- In4PAs2Sb (No. 111): PET-OMAD-S (machine-learned potential) elastic stiffness constant C44 32.72 GPa, Voigt-Reuss-Hill Poisson ratio ν_VRH 0.298, empirical-model Hv 3.673 GPa, longitudinal sound velocity v_l (polycrystalline) 3.939 km s⁻¹, transverse acoustic velocity v_T in polycrystalline form 2.112 km s⁻¹, elastic-constant Debye temperature T_D 228.6 K
- zinc blende lithium fluoride: HSE06 hybrid DFT atomic volume 10 Å³/atom; vs observed: LiF (Fm-3m): volume = 8.17 Å³/atom (diffraction)
- La3SnO (No. 221): SevenNet-0 (machine-learned potential) Hill-averaged shear modulus G_H 14.31 GPa, Young's modulus E in the Hill approximation 40.05 GPa, elastic stiffness constant C11 95.77 GPa, elastic stiffness constant C12 52.11 GPa, elastic stiffness constant C44 10.71 GPa, Voigt-Reuss-Hill Poisson ratio ν_VRH 0.400
- Mg4HgSeTe4 (No. 82): DFT (PBEsol) conduction-band effective mass 0.15 m_0
- CdHgS2 (P-4m2), 3 + 3 superlattice: DFT (PBEsol) average lattice thermal conductivity at 300 K 1.656 W/(m·K), κ_L perpendicular to c at 300 K 1.919 W/(m·K), c-axis κ_lat at 300 K 1.129 W/(m·K), mean κ_lat of the monoisotopic crystal at T = 300 K 1.677 W/(m·K)
- SrCu2Se2 (P-3m1): SevenNet-0 (machine-learned potential) softest optical mode frequency at q = 0 (negative if unstable) 34.60 cm⁻¹
- MgScIrPt (No. 216): r2SCAN meta-GGA lattice parameter a 6.353 Å, density 11.83 g/cm3, average nearest-neighbour interatomic distance 2.751 Å
- dialuminum trisulfide (Al2S3) (No. 9): PET-OMat-S (machine-learned potential) heat of formation -1.1 eV atom⁻¹; vs observed: Al2S3 (P61): formation enthalpy = -724 kJ/mol (single crystal, 298 K)
- LaCuSnS3 (P21/m), -2% biaxial strain in the (001) plane: DFT (PBEsol) theoretical minimum direct band gap 1.480 eV
- Ti3W5 (No. 229): vdW-DF2 atomic volume 17 Å³/atom
- Bi3SbS4Te2 (Cm): PBEsol+D3 (remark: doubtful: it includes the strain energy of another functional's geometry) ΔH_mix relative to Bi2S2Te (R3m) and Sb2S2Te (R3m) -4.950 meV atom⁻¹
- BaAu2Ga2 (I4/mmm): DFT (PBEsol) (remark: without LO-TO splitting) highest optical phonon frequency at Γ 166 cm⁻¹
- TaNi2Cu (I-4m2): DFT (PBEsol) basal-plane ρλ 7.353 10⁻¹⁶ Ω m², product of resistivity and electron mean free path along the c direction 31.23 10⁻¹⁶ Ω m², Voigt-Reuss-Hill Poisson ratio ν_VRH 0.375
- LuAgS2 (No. 5): DFT (PBEsol) atomic volume 20 Å³/atom
- KRbPdO2 (C2/m): DFT (PBEsol) atomic volume 17 Å³/atom
- Cd2CuZnO4 (No. 111): HSE06 hybrid DFT net magnetic moment μ 0.1 Bohr magnetons per atom
- Y4SbS3 (No. 139): PET-MAD-S 1.6 (machine-learned potential) Hill-averaged shear modulus G_H 43.93 GPa, Young's modulus E in the Hill approximation 111.8 GPa, elastic stiffness constant C11 198.1 GPa, elastic stiffness constant C12 18.63 GPa, elastic stiffness constant C13 23.81 GPa, elastic stiffness constant C33 210.5 GPa
- Y5AlN6 (No. 65): HSE06 hybrid DFT theoretical minimum direct band gap 1.488 eV
- germylpotassium (KGeH3) (No. 160): PET-OMAD-S (machine-learned potential) heat of formation -0.1 eV atom⁻¹
- Au2CrO2 (No. 164): HSE06 hybrid DFT net magnetic moment μ 0.6 Bohr magnetons per atom
- SrAgLiSi2 (No. 119): DFT-LDA atomic volume 19 Å³/atom
- ZnAg (No. 166): r2SCAN meta-GGA basal-plane ρλ 8.587 10⁻¹⁶ Ω m², product of resistivity and electron mean free path along the c direction 8.358 10⁻¹⁶ Ω m²
- MgLaCu (P4/nmm): DFT (PBEsol) (remark: without LO-TO splitting) highest optical phonon frequency at Γ 300 cm⁻¹
- Ruddlesden-Popper distrontium titanate (No. 139), applied [001]–[110] shear of +1.5%: r2SCAN meta-GGA average nearest-neighbour interatomic distance 2.113 Å, shortest bond length from Ti to its first coordination sphere 1.947 Å, first-shell Ti bond distance (max.) 1.991 Å